Simulation summary

| Compound | Space group | Case | Theory | Remark | E_vac − E_VBM [eV] | measured |
|---|---|---|---|---|---|---|
| BiSbTe3 | - | 2D sheet | PBEsol | - | 5.14 | - |
| HfSSe | P3m1 | sheet, 2 layers | PBE | - | 5.70 | - |
| ZnS | - | (110) film, about 10 Å thick, with Se for the outermost S | PBEsol | - | 5.68 | - |
| ordered W0.5Mo0.5O2 | Cm, #8 | 2D sheet, 3-layer-thick film | PBEsol+U | - | 6.43 | - |
| boron nitride | P-6m2, #187 | 2D sheet, 2-layer-thick film | LDA | doubtful | 6.20 | - |
| In2AlPAs2(010) surface | Imm2, #44 | 18.7 Å thick layer | PBEsol | - | 4.99 | - |
| PbCa2F6(10-10) surface | P-3m1, #164 | 10.3 Å thick layer | PBEsol+D3(BJ) | - | 6.47 | - |
| hafnium germanate(001) surface | P2/c, #13 | 9.9 Å thick layer | WC | - | 5.52 | - |
| 2H-tin disulfide | - | 2D sheet, 3-layer-thick film | r2SCAN+rVV10 | - | 7.00 | SnS2 (P-3m1): ionisation energy = 6.44 eV (single crystal, 300 K, slight surface contamination, possible band bending, XPS) |
| ordered Na0.5Li0.5S(010) surface | C2/m, #12 | 6.9 Å thick layer | PBEsol | - | 4.52 | - |
| PbSnI6 | R3, #146 | 2D sheet, 2-layer-thick film | PBE+D3(BJ) | - | 6.06 | - |
| CdP2SnS6 | R-3, #148 | 2D sheet, 1-layer-thick film | HSE06@PBE | - | 6.07 | - |
| B1 magnesium oxide(110) surface | - | 4.5 Å thick layer | PBEsol | - | 4.47 | MgO (Fm-3m): ionisation energy = 6.7 eV (MIES) |
| TiRuTe(110) surface | F-43m, #216 | 10.7 Å thick layer | WC | - | 4.08 | - |
| alpha-germanium selenide | - | 2D sheet, 3-layer-thick film | PBEsol | - | 4.58 | GeSe (orthorhombic layered, Pnma): ionisation energy = 5.48 eV (XPS) |
| rock-salt CdS | Fm-3m | (001) surface, 5.4 Å film | PBE | - | 5.27 | CdS (phase not stated): ionisation energy = 7.26 eV (photothreshold) |